r2SCAN+rVV10 gives BiBr3 in C2/m (-0.5% biaxial strain in the (001) plane) a lowest optical-branch frequency at the BZ center (negative for an imaginary mode) of 35.68 cm⁻¹.
DFT (r2SCAN) predicts that CaRaBaSeO6 in F-43m, no. 216 (in the BaRaCaTeO6 lattice) has a lowest optical-branch frequency at the BZ center (negative for an imaginary mode) of 93.45 cm⁻¹, an average ε_∞ of 3.879, an orientationally averaged refractive index in the long-wavelength limit of 1.970 and a birefringence (n_e − n_o) of 0.000.
hybrid DFT (HSE06) predicts that ordered Al0.4Sc0.6N in C2/m, no. 12 has a lowest optical-branch frequency at the BZ center (negative for an imaginary mode) of 156.3 cm⁻¹.
In the lab, AuCu3 (ordered, Pm-3m) shows an electron–phonon coupling constant of 0.13 (4.2 K, ordered (annealed) alloy, point-contact lambda derived from spectra, point-contact spectroscopy). DFT (PBEsol) predicts that AuCu3 in Pmmm has a lowest optical-branch frequency at the BZ center (negative for an imaginary mode) of 94.89 cm⁻¹, an electron-phonon coupling constant λ of 0.158 and an electronic mean free path at T = 300 K of 31.10 nm.
DFT (r2SCAN) predicts that Mg3BeTe4 in I-42m, no. 121 has a lowest optical-branch frequency at the BZ center (negative for an imaginary mode) of 63.55 cm⁻¹, an average ε_∞ of 5.441, an orientationally averaged refractive index in the long-wavelength limit of 2.333 and a birefringence (n_e − n_o) of -0.008.
DFT (PBEsol) gives ordered Ba0.2Ca0.8Te in C2/m, no. 12 (-1.5% (001) biaxial strain) a lowest optical-branch frequency at the BZ center (negative for an imaginary mode) of 54.76 cm⁻¹, an average ε_∞ of 6.920 and an orientationally averaged refractive index in the long-wavelength limit of 2.631.
DFT (LDA) predicts that ordered SnS0.25Se0.25Te0.5 in R-3m, no. 166 has a lowest optical-branch frequency at the BZ center (negative for an imaginary mode) of -37.11 cm⁻¹.
DFT (r2SCAN) gives NbTa5 in P4/mmm, no. 123 a lowest optical-branch frequency at the BZ center (negative for an imaginary mode) of 58.39 cm⁻¹.
DFT (PBEsol) gives NiSi2 in Fm-3m a lowest optical-branch frequency at the BZ center (negative for an imaginary mode) of 310.4 cm⁻¹.
PET-MAD-S 1.6 (machine-learned potential) gives ordered Mg0.75Zn0.25Se in R-3m, no. 166 a lowest optical-branch frequency at the BZ center (negative for an imaginary mode) of 46.68 cm⁻¹.
PET-OMAD-S (machine-learned potential) gives AlB2-type HfB2 in P6/mmm (+3% uniaxial strain along [11-20], other dimensions held) a lowest optical-branch frequency at the BZ center (negative for an imaginary mode) of 386.9 cm⁻¹.
DFT (PBEsol) gives YLi4Ag in F-43m a lowest optical-branch frequency at the BZ center (negative for an imaginary mode) of 76.43 cm⁻¹.
SevenNet-l3i5+D3(BJ) (machine-learned potential) predicts that GdSeF in P4/nmm, no. 129 (in the GdSF lattice) has a lowest optical-branch frequency at the BZ center (negative for an imaginary mode) of 84.85 cm⁻¹.
rVV10 predicts that Pt3SnS8 in C2/m, no. 12 (in the SnPt3Se8 lattice) has a lowest optical-branch frequency at the BZ center (negative for an imaginary mode) of 20.11 cm⁻¹.
PET-OMAD-S+D3(BJ) (machine-learned potential) predicts that Al2GaIn3As6 in P-4m2, no. 115 has a lowest optical-branch frequency at the BZ center (negative for an imaginary mode) of 39.29 cm⁻¹, a direction-averaged lattice contribution to the thermal conductivity at 300 K of 12.49 W m-1 K-1, a lattice thermal conductivity perpendicular to the c axis at 300 K of 13.99 W m-1 K-1, a c-axis lattice thermal conductivity at 300 K of 9.482 W m-1 K-1 and a mean phonon thermal conductivity κ_ph at 300 K, excluding phonon-isotope scattering of 12.52 W m-1 K-1.
PET-OMat-S (machine-learned potential) predicts that RbKHgP in P63mc (on the lattice of RbKNaP) has a lowest optical-branch frequency at the BZ center (negative for an imaginary mode) of 19.94 cm⁻¹.
DFT (PBEsol) predicts that ZrGe2C3 in Imm2 has a lowest optical-branch frequency at the BZ center (negative for an imaginary mode) of 125.6 cm⁻¹.
DFT (r2SCAN) gives rocksaline MoMgN2 (under uniaxial strain of +1% in the [0001] direction) a lowest optical-branch frequency at the BZ center (negative for an imaginary mode) of 120.0 cm⁻¹, an average ε_∞ of 11.08 and an orientationally averaged refractive index in the long-wavelength limit of 3.329.
hybrid DFT (HSE06) predicts that AlNiTi4 in I422, no. 97 has a lowest optical-branch frequency at the BZ center (negative for an imaginary mode) of 51.39 cm⁻¹.
DFT (PBEsol) gives scandium sesquisulfide in C2/m, no. 12 (uniaxial ε_[010] = -2.25%, ε_⊥ = 0) a lowest optical-branch frequency at the BZ center (negative for an imaginary mode) of 81.33 cm⁻¹.
DFT (PBEsol) gives ordered Mg0.25Cd0.75S0.5Te0.5 in Fmm2, no. 42 a lowest optical-branch frequency at the BZ center (negative for an imaginary mode) of 44.51 cm⁻¹.
Experiment gives unstrained C (Fd-3m) a thermal conductivity of 2200 W/(m K) (300 K). DFT (PBEsol) gives cubic diamond (carbon) (under uniaxial strain of -0.5% in the [110] direction) a lowest optical-branch frequency at the BZ center (negative for an imaginary mode) of 1310 cm⁻¹, a direction-averaged lattice contribution to the thermal conductivity at 300 K of 2403 W m-1 K-1 and a mean phonon thermal conductivity κ_ph at 300 K, excluding phonon-isotope scattering of 3306 W m-1 K-1.
DFT (PBEsol) predicts that ZnLi2GeS4 in I-42m, no. 121 has a lowest optical-branch frequency at the BZ center (negative for an imaginary mode) of 103.9 cm⁻¹, an average ε_∞ of 5.202, an orientationally averaged refractive index in the long-wavelength limit of 2.281 and a birefringence (n_e − n_o) of -0.131.
DFT (PBEsol) predicts that AuAg2Ti in I4/mmm, no. 139 has a lowest optical-branch frequency at the BZ center (negative for an imaginary mode) of 112.8 cm⁻¹.
MACE-MPA-0 (machine-learned potential) gives NaHSe in R-3m a lowest optical-branch frequency at the BZ center (negative for an imaginary mode) of -96.09 cm⁻¹.
DFT (r2SCAN) gives Co4TiSc in F-43m, no. 216 a lowest optical-branch frequency at the BZ center (negative for an imaginary mode) of 114.3 cm⁻¹.
Measurements on unstrained SiC (3C, F-43m) find an electronic permittivity of 6.52. Measurements on unstrained SiC (hexagonal, P63mc) find a refractive index of 2.62 (single crystal, at 691.1 nm, 298 K). DFT (PBEsol) gives 10H-SiC in P3m1 (+1% biaxial strain in the (10-10) plane) a lowest optical-branch frequency at the BZ center (negative for an imaginary mode) of 88.51 cm⁻¹, an average ε_∞ of 7.236 and an orientationally averaged refractive index in the long-wavelength limit of 2.690.
DFT (PBEsol) predicts that Au8SeF6 in R-3, no. 148 (in the Au8SF6 lattice) has a lowest optical-branch frequency at the BZ center (negative for an imaginary mode) of -31.28 cm⁻¹.
hybrid DFT (HSE06) gives ordered BeHg0.5Zn0.5Te2 in Cm, no. 8 a lowest optical-branch frequency at the BZ center (negative for an imaginary mode) of 30.64 cm⁻¹.
When unstrained CaO (Fm-3m) is measured, the electronic permittivity is 3.28 (square of refractive index, labelled sodium D line) and the refractive index is 1.837 (single crystal, at 589 nm, 298 K). DFT (r2SCAN) predicts that rock-salt calcia (+1.6% (111) biaxial strain) has a lowest optical-branch frequency at the BZ center (negative for an imaginary mode) of 265.7 cm⁻¹, an average ε_∞ of 3.515, an orientationally averaged refractive index in the long-wavelength limit of 1.875 and a birefringence (n_e − n_o) of -0.011.
Vashishta (force field) predicts that wurtzite indium(III) phosphide (under uniaxial strain of -0.75% in the [1-100] direction) has a lowest optical-branch frequency at the BZ center (negative for an imaginary mode) of 77.75 cm⁻¹.
PET-OMAD-S (machine-learned potential) predicts that Ga2CuPd in Fm-3m, no. 225 has a lowest optical-branch frequency at the BZ center (negative for an imaginary mode) of 77.22 cm⁻¹.